Computed values

Q: What does HSE12s give for NbW2RuN4 in P3m1?
A: The density of states within about 0.2 eV of the Fermi energy is 0.409 states/eV per atom.

Q: What does MS0 give for GaAlB3N5 in R3m (+0.75% equibiaxial strain in (0001))?
A: The volume is 7.9 Å^3/atom.

Task: estimate the rVV10 result for CaTi2Pt2 in I4/mmm.
Answer: density of states within about 0.2 eV of the Fermi energy 0.678 states/eV per atom

Task: estimate the GGA-PBEsol result for Ba2AuP in R3m (remark: without LO-TO splitting).
Answer: highest Γ-point phonon frequency 203 cm^-1

Q: What does HSE give for SrPdSb in P-6m2 (uniaxial strain ε = +1% along [1-100]) (remark: without LO-TO splitting)?
A: The highest Γ-point phonon frequency is 196 cm^-1.

Task: estimate the vdW-DF2 result for Zr3NiAgCuAl3 in P-6.
Answer: volume 18.1 Å^3/atom

Q: What does PET-MAD-S 1.6 (machine-learned potential) give for Na2LiTl2Br5 in C2/m?
A: The θD^el is 141.9 K.

Q: What does HSE give for Bi4O4TeS in Cmmm?
A: The volume is 18.9 Å^3/atom.

Q: What does GGA-PBEsol give for HgMg3SeTe3 in Amm2?
A: The hole effective mass (harmonic mean over directions) is 0.276 m_e, the isotropic shear modulus μ (Hill approximation) is 12.63 GPa, the polycrystalline Young's modulus (Hill) is 34.22 GPa, the ω_max(Γ) of the simulation cell is 287.3 cm^-1, the Poisson's ratio (Hill) is 0.355 and the longitudinal acoustic velocity (polycrystalline average) is 3.414 km/s.

Q: What does MACE-MPA-0 (machine-learned potential) give for IrCoSi2 in P2_1 (remark: without LO-TO splitting)?
A: The highest Γ-point phonon frequency is 409 cm^-1.

Q: What does r2SCAN+rVV10 give for Hf2WSe4Te2 in P3m1?
A: The isotropic shear modulus μ (Hill approximation) is 24.55 GPa, the polycrystalline Young's modulus (Hill) is 59.21 GPa, the elastic stiffness constant C11 is 106.5 GPa, the elastic stiffness constant C12 is 18.40 GPa, the elastic stiffness constant C13 is 11.69 GPa and the elastic stiffness constant C33 is 39.64 GPa.

Q: What does r²SCAN give for LaTeO3F in P-1 (uniaxial strain ε = +1% along [100])?
A: The lattice parameter a is 4.676 Å, the lattice parameter b is 6.935 Å, the unit-cell edge length c is 7.412 Å, the ρ is 4.676 g/cc, the average nearest-neighbor distance is 2.029 Å and the min. Te–1NN distance is 1.847 Å.

Q: What does optB86b-vdW give for Ag2ZnSiSe2S2 in C2?
A: The heat of formation is -0.45 eV/atom.

Experiment gives Au3Zn (Cmce) a volume of 16.26 Å³/atom (diffraction).
Q: What does PET-OMAD-S (machine-learned potential) give for Au3Zn in I4/mmm?
A: The volume is 16.2 Å^3/atom.

Q: What does RPA@r2SCAN give for IrRh in P4/mmm?
A: The heat of formation is -0.01 eV/atom.

Q: What does GGA-PBEsol give for CsAuZnSe2 in Cmme?
A: The heat of formation is -0.72 eV/atom.

Task: estimate the HISS result for LaMo2Si2N in I4/mmm.
Answer: calculated Eg 0.00 eV

Q: What does LDA+SOC give for W2TaAl in P4_2/mmc (remark: doubtful)?
A: The density of states within about 0.2 eV of the Fermi energy is 0.375 states/eV per atom.

Q: What does r²SCAN give for Ga5NP4 in I-4?
A: The electron band mass is 0.13 m_e.

Task: estimate the r²SCAN result for BeAg2SnTe4 in I-42m (+2.25% shear strain between [100] and [001]) (remark: without LO-TO splitting).
Answer: highest Γ-point phonon frequency 442 cm^-1

Task: estimate the RS-DDH result for CsRbZn2P2 in P-3m1.
Answer: calculated direct gap Eg,dir 1.367 eV

Task: estimate the r²SCAN result for Al3PAsSb in Cm (at a pressure of 0.5 GPa).
Answer: maximum first-shell As–neighbour separation r_max 2.470 Å and ΔV/V0 -0.678 %

Task: estimate the LDA result for YAl2InO6 in R-3.
Answer: electron band mass 0.39 m_e

Task: estimate the r2SCAN+SOC result for MgSc2Pd3 in P4/mmm (at a pressure of 10 GPa).
Answer: volume 16.0 Å^3/atom